FeSi-type RuSi (P213): calculated and measured properties

Density
- measured: 8.25 g/cm³ (FeSi type)
- measured: 8.3 g/cm³ (cubic, T^4)
- calculated, r²SCAN: 8.24 g/cm³
- calculated, HSE06: 8.35 g/cm³
- calculated, r2SCAN+rVV10: 8.29 g/cm³
- calculated, LDA: 8.456 g/cm³
- calculated, PBE0: 8.35 g/cm³
- calculated, r2SCANh: 8.32 g/cm³
- calculated, PBEsol: 8.314 g/cm³
- calculated, PBE: 8.079 g/cm³
- calculated, r2SCAN0: 8.46 g/cm³

Band gap
- measured: 0.26 eV (electrical transport)
- measured: 0.31 eV (activated resistivity)
- calculated, PBE: 0.23 eV
- calculated, HSE06: 0.75 eV
- calculated, PBE0: 1.40 eV
- calculated, PBE0@PBE: 1.08 eV
- calculated, mBJ: 0.24 eV
- calculated, r²SCAN: 0.29 eV
- calculated, GW (G₀W₀@PBE): 0.39 eV
- calculated, vdW-DF-cx: 0.22 eV
- calculated, PBEsol0: 1.37 eV
- calculated, PBEsol: 0.22 eV
- calculated, GW (G₀W₀@HSE06): 0.60 eV
- calculated, LDA: 0.22 eV
- calculated, an optimally tuned hybrid with spin-orbit coupling: 0.28 eV
- calculated, rSCAN: 0.29 eV

Lattice constant a
- measured: 4.703 Å (FeSi type)
- calculated, HSE06: 4.684 Å
- calculated, PBE: 4.735 Å
- calculated, LDA: 4.664 Å
- calculated, PBEsol: 4.69 Å
- calculated, r²SCAN: 4.708 Å